First-principles data

At the hybrid DFT (HSE06) level, tetragonal calcium titanate (I4/mcm, no. 140) (-1.5% uniaxial strain along [001]) (remark: doubtful) shows an effective mass of electrons of 0.75 m_e.

According to SevenNet-l3i5 (machine-learned potential), strontium hydride fluoride (P4/nmm, no. 129) has a volume per atom of 16.4 A^3/atom.

According to hybrid DFT (HSE06), NiRuGe$_2$ (P2$_1$/m, no. 11) has a ΔE$_f$ of -0.24 eV per atom.

At the rVV10 level, C$_6$Cl$_8$O$_4$ (P$\bar{1}$, no. 2) (remark: doubtful) shows an effective mass of electrons of 5.72 m_e.

At the DFT (LDA) level, Mg4Zn3O7 (R-3m) (-1% biaxial strain in the (0001) plane) shows a hole effective mass m$_h$* harmonically averaged over directions of 1.147 m_e.

At the DFT-PBEsol level, BaSi$_7$P$_{10}$ (P1, no. 1) shows an effective mass of electrons of 0.33 m_e.

According to r2SCAN+D3(BJ), Nb3ReS8 (P-6m2, no. 187) has a ρ of 5.253 g/cm^3, an average nearest-neighbour interatomic distance of 2.447 Å, an a-axis length of 3.309 Å, a lattice parameter c of 24.05 Å and an average Nb-site bond length (6 nearest neighbors) of 2.464 Å.

At the BEEF-vdW level, CrAu$_5$ (C2/m, no. 12) (+1% uniaxial strain along [001]) shows a DOS within ~0.4 eV of E$_F$ of 0.387 states/eV per atom and a highest spin moment of any atom of 3.700 μB.

According to r2SCAN+D3(BJ), C$_{18}$H$_{12}$Br$_4$ (P$\bar{1}$, no. 2) (at 4 GPa) (remark: without LO-TO splitting) has a maximum zone-center phonon frequency (no LO-TO splitting) of 3244 1/cm.

According to r2SCAN+rVV10, Sr$_4$ZnCdSn$_4$O$_2$S$_{12}$ (P$\bar{4}$, no. 81) (on the lattice of Sr4ZnCdGe4O2S12) (remark: doubtful) has a hole effective mass m$_h$* harmonically averaged over directions of 0.608 m_e.

According to TM, FeCoAs (P$\bar{6}$2m, no. 189) has a net spin moment of 0.71 Bohr magnetons per atom.

According to hybrid DFT (HSE06), Y$_4$Pt$_4$Ga (C2/m, no. 12) has a DOS within ~0.2 eV of E$_F$ of 0.432 states/eV per atom.

At the DFT (r2SCAN) level, lanthanum oxide (Pnma, no. 62) (-0.5% biaxial strain in the (100) plane) shows an effective mass of electrons of 0.82 m_e.

At the DFT (r2SCAN) level, magnesium oxide (R3m, no. 160) shows a volume per atom of 11.8 A^3/atom. As measured, MgO (Fm-3m) has a volume of 9.35 Å³/atom (300 K, diffraction).

At the PET-OMat-S (machine-learned potential) level, Sr4SbAsBr2 (P21/m) shows a volume per atom of 36.1 A^3/atom.

According to DFT-PBEsol, GdLu$_5$N$_6$ (C2/m, no. 12) has an elastic-constant Debye temperature T$_D$ of 488.1 K.

At the DFT (r2SCAN) level, Ti$_3$TaNb$_2$GeSi$_2$ (Imm2, no. 44) shows a DOS within ~0.4 eV of E$_F$ of 0.738 states/eV per atom and a relative energy vs. Amm2 ordering of -0.097 meV per atom.

According to DFT (LDA), In2Al3N4P (I-4m2) (on the lattice of Ga2Al3N4P) has a DOS within ~0.2 eV of E$_F$ of 0.053 states/eV per atom.

At the DFT-PBEsol level, K$_4$HClBr$_2$ (P2/m, no. 10) (remark: doubtful) shows an effective mass of electrons of 0.83 m_e.

According to PET-OMat-S (machine-learned potential), Ca$_2$AuP (R3m, no. 160) has a G$_H$ of 14.27 GPa, a modulus of elasticity (Hill average) of 37.98 GPa, an elastic constant C$_{11}$ of 60.92 GPa, an elastic constant C$_{12}$ of 32.40 GPa, an elastic constant C$_{13}$ of 24.12 GPa and an elastic constant C$_{33}$ of 55.68 GPa.

At the hybrid DFT (HSE06) level, Ga$_3$Se$_3$S (R$\bar{3}$m, no. 166) shows a DOS within ~0.4 eV of E$_F$ of 0.242 states/eV per atom.

At the r2SCAN+rVV10 level, Ag$_5$Pd$_3$ (P2/m, no. 10) shows a DOS within ~0.2 eV of E$_F$ of 0.335 states/eV per atom.

According to DFT (r2SCAN), Ti$_2$W$_3$Ni (C2, no. 5) (at 8 GPa) has a volume per atom of 14.9 A^3/atom.

According to DFT-PBEsol, CdGeBi2 (I-42d) has a computed energy gap of 0.00 eV.

According to DFT-PBEsol, Sc2ZnAl (P4/mmm) has a ΔE$_f$ of -0.44 eV per atom.

According to DFT (r2SCAN), Mn$_2$Rh$_3$P (P$\bar{3}$m1, no. 164) has a net spin moment of 1.67 Bohr magnetons per atom.

At the hybrid DFT (HSE06) level, Sc5Hf3C8 (R-3m) shows a DOS within ~0.4 eV of E$_F$ of 0.450 states/eV per atom.

At the DFT (r2SCAN) level, Wadsley–Roth Nb$_{12}$WO$_{33}$ (+1% biaxial strain in the (100) plane) shows an E$_{strain}$ of 2.188 meV per atom and a half-trace of the in-plane stress tensor (compression negative) of 2.486 GPa.

According to r2SCAN+rVV10, Hf$_5$Pt$_4$Au (P4/mmm, no. 123) has a volume per atom of 18.2 A^3/atom.

At the DFT (r2SCAN) level, ZrRuCoGe (P4/nmm) shows a volume per atom of 14.4 A^3/atom.

According to DFT (LDA), LiLuNiGe (F$\bar{4}$3m, no. 216) has a volume per atom of 13.9 A^3/atom.

According to DFT-PBEsol, Ag$_3$Zn$_2$F$_7$ (I4/mmm, no. 139) has a computed direct band gap of 1.268 eV.